At the PBEsol+DMFT level, FeCu2 in Fmmm (-0.75% biaxial strain in the (001) plane) (remark: not the ground state) shows a largest persistent d-electron local moment in the paramagnet of 1.998 Bohr magnetons and a largest instantaneous d-electron local moment of 2.429 Bohr magnetons.
According to HSE, monoclinic Pb3TeSeI2 in #8 has a mean distance d_avg of the 5 nearest atoms from the Te site of 3.184 Å.
At the HSE level, La4Ni3PtO10 in P-1 (-2% biaxial strain in the (001) plane) shows a calculated electronic band gap of 2.80 eV.
At the HSE level, rhombohedral RbBaCl3 in #148 (on the lattice of RbPbCl3) shows a calculated electronic band gap of 6.69 eV.
According to GGA-PBEsol, monoclinic Ni8As2P in #12 (+1.6% biaxial strain in the (001) plane) has a N(E) within ~0.4 eV of EF of 0.559 states/eV per atom, a strain energy per atom of 3.914 meV/atom and a mean biaxial stress (tension positive) of 3.346 GPa.
At the SevenNet-l3i5 (machine-learned potential) level, LiRuO3 in R-3 shows a lowest q = 0 optical phonon frequency ν_opt (minus sign if imaginary) of 98.24 cm⁻¹.
According to r²SCAN, cubic SiSn in #216 (remark: doubtful) has a CBM effective mass of 0.14 m0.
According to GGA-PBEsol, orthorhombic Cd3ZnTe2Se2 in #42 (P1 order with 67% unlike pairs) has an energy relative to the C2 ordering of 7.580 meV/atom.
At the r²SCAN level, Hf2N2O in C2/m (-1% biaxial strain in the (001) plane) shows a longest center-to-vertex distance in the Hf coordination polyhedron of 2.388 Å and a strain component in the direction normal to (001) of 0.714 %.
As measured, TiFeO3 (ilmenite, R-3) has an ordered moment of 4 μB (for Fe). According to LDA, TiFeO3 in R3c has a N(E) within ~0.2 eV of EF of 0.441 states/eV per atom, a spin polarization around the Fermi energy of -99.99 % and a maximum local spin moment of 3.719 Bohr magnetons.
At the r²SCAN level, tetragonal CrPt2In in #123 (+2.4% biaxial strain in the (001) plane, other dimensions held) shows a total magnetic moment per atom of 0.00 μB per atom.
At the r2SCAN+D4 level, hexagonal LuAuSi in #187 (+2.25% uniaxial strain along [0001], other dimensions held) shows a N(E) within ~0.2 eV of EF of 0.293 states/eV per atom.
According to GGA-PBEsol, tetragonal YbH4P2 in #141 has a CBM effective mass of 0.45 m0.
According to GGA-PBEsol, LuFeGe2 in Cmcm (-1.5% biaxial strain in the (001) plane) has a mean atomic volume of 16.7 A^3/atom.
According to HISS, tetragonal K5AgO2Se in #123 (-2% uniaxial strain along [001]) has a CBM effective mass of 1.09 m0.
According to GGA-PBEsol, rhombohedral CuHfO3 in #148 has a calculated electronic band gap of 0.00 eV.
According to rev-vdW-DF2, orthorhombic ScNbF8 in #38 has a calculated direct band gap of 4.105 eV.
At the r²SCAN level, hexagonal InGaS3 in #169 (at 3 GPa) shows a mean atomic volume of 22.2 A^3/atom.
At the MS-B86bl level, trigonal Ge2Zn2SeTe3 in #156 (remark: doubtful: the gap is so narrow that the bands may be crossed or inverted) shows a calculated direct band gap of 0.039 eV.
According to GGA-PBEsol, Cd3ZnSeTe3 in P3m1 has a harmonic mean of the directional hole effective masses of 0.157 m0, a Voigt–Reuss–Hill shear modulus of 15.60 GPa, an E_Hill of 41.97 GPa, a c11 of 66.35 GPa and a c12 of 36.12 GPa.
When C10H24Cu2N4O8 (P-1) at ambient pressure is measured, the volume is 8.57 Å³/atom (123 K, diffraction). According to rVV10, C10H24Cu2N4O8 in P-1 (at 4 GPa) (remark: not the ground state; doubtful) has a mean atomic volume of 7.4 A^3/atom.
At the r2SCAN+D3(BJ) level, orthorhombic W3MoS8 in #44 (-1% biaxial strain in the (010) plane) shows a harmonic mean of the directional hole effective masses of 0.710 m0, a strain energy per atom of 3.665 meV/atom and a mean biaxial stress (tension positive) of -3.192 GPa.
According to TM, trigonal Ni8AuInSn2 in #156 has a calculated electronic band gap of 0.00 eV.
According to HSE, orthorhombic Ba2HfZrF12 in #21 has a longest center-to-vertex distance in the Zr coordination polyhedron of 2.235 Å.